Simulation summary

wurtzite CdSe (P63mc, hexagonal), -1% biaxial strain in the (10-10) plane | PBEsol | volume 28 Å³/atom; vs observed: unstrained CdSe (P63mc): volume 28.05 Å³/atom (diffraction)